Simulation summary

Within PET-MAD-S 1.6 (machine-learned potential), a two-dimensional (2D) nanosheet of Ta2PdS6 [C2/m] (1 layer) (remark: doubtful: it includes the strain energy of another functional's geometry) is found to have an enthalpy of formation of -0.99 eV per atom.
Within PBEsol, a (100)-oriented Cs5Sr2Sb3 surface [I4/mmm] (5.9 Å film) is found to have a surface energy σ of 0.22 J m⁻².
SiCO4 [P2] was studied in PBEsol, where its lattice parameter along the a axis equals 4.951 Å, its b equals 4.378 Å and its unit-cell parameter c equals 7.935 Å.
A neutral native O interstitial (O_i) in Mg2InGa3O8 [R-3m] (28-atom cell, from the pure elements) was studied in LDA (remark: doubtful: it includes the strain energy of another functional's geometry), where its formation energy E_f equals 1.25 eV.
A neutral Ga vacancy in InGaS2 [P-6m2] (32-atom cell) was studied in LDA (remark: doubtful), where its total magnetization of the cell equals 0.480 μ_B and its largest atomic spin magnetic moment equals 0.070 μ_B.
Within r2SCAN+D3(BJ), NbW3Se8 [Pmm2] is found to have a lattice parameter along the a axis of 3.339 Å, a b of 12.93 Å and a unit-cell parameter c of 5.786 Å.
Within PBEsol, a (010)-oriented diruthenium phosphide surface [Pnma] (3.8 Å film) is found to have a work function Φ of 4.87 eV.
Within PBEsol, a (010)-oriented HfNb2TiC4 surface [C2/m] (7.9 Å film) is found to have a density of electronic states g(E) within roughly 0.2 eV on either side of the Fermi level of 0.323 states/eV per atom.
Within PBEsol, B1 lanthanum monoselenide is found to have a density of electronic states g(E) within roughly 0.2 eV on either side of the Fermi level of 0.585 states/eV per atom and a Fermi velocity averaged over the Fermi surface of 7.004 10⁵ m/s.
Within MS2, a (001) thin film of lead(II) selenide (about 9 Å thick) is found to have an IP of 4.58 eV.
Within GLLB-SC, Sr2PdO3 [Immm] is found to have a calculated band gap of 1.00 eV.
A two-dimensional (2D) nanosheet of Pt3SSe5 [Cm] (1 layer) was studied in LDA, where its energy of cleavage equals 0.46 J m⁻².
Al2TaNbO8 [Cm] was studied in r2SCAN, where its mass per unit volume equals 5.303 g cm⁻³, its mean distance to the closest neighbouring atom equals 1.830 Å, its lattice parameter along the a axis equals 16.07 Å, its b equals 3.585 Å, its unit-cell parameter c equals 4.955 Å and its ∠(a, c) of the conventional cell equals 90.05 degrees.
Within HSE06, a two-dimensional (2D) nanosheet of nickel thiophosphate (remark: not the ground state) is found to have a total magnetic moment per atom of 0.40 Bohr magnetons per atom.
Si6SnC5 [P31m] was studied in SevenNet-l3i5 (machine-learned potential), where its enthalpy of formation equals 0.27 eV per atom.
YFe2Si2 [I4/mmm] was studied in SevenNet-0 (machine-learned potential), where its V/N equals 15.0 Å^3/atom.
Si substituting for Ga (site 3 of 3) in Ga3Al2As4Sb [Cm] (1 in 9) was studied in PET-OMAD-S (machine-learned potential), where its substitutional energy equals 0.85 eV.
Within PBE, a (110)-oriented niobium(IV) carbide surface [F-43m] (6.8 Å film) is found to have a density of electronic states g(E) within roughly 0.2 eV on either side of the Fermi level of 0.309 states/eV per atom.
a (10-10)-oriented SiAl2 surface [P-3m1] (22.2 Å film) was studied in PW91, where its surface energy σ equals 0.77 J m⁻².
indium sesquioxide [C2/m] was studied in vdW-DF2, where its calculated minimum direct energy gap equals 0.909 eV. Experiment gives In2O3 (cubic bixbyite, Ia-3) a band gap of 2.9 eV.
KRbWCl6 [F-43m] was studied in r2SCAN, where its V/N equals 26.7 Å^3/atom.
Within LDA, a neutral Hf vacancy (V_Hf) in HfTiNbN3 [Imm2] (30-atom cell) is found to have a density of electronic states g(E) within roughly 0.4 eV on either side of the Fermi level of 0.354 states/eV per atom.
SnBiSbTe4 [R3m] was studied in PBE+rVV10L (remark: doubtful: the gap is so narrow that the bands may be inverted), where its directional harmonic mean hole mass ⟨1/m_h*⟩⁻¹ equals 0.073 mₑ.
A two-dimensional (2D) nanosheet of ZrSeTe [P3m1] (1 layer) was studied in LDA, where its energy of cleavage equals 0.30 J m⁻².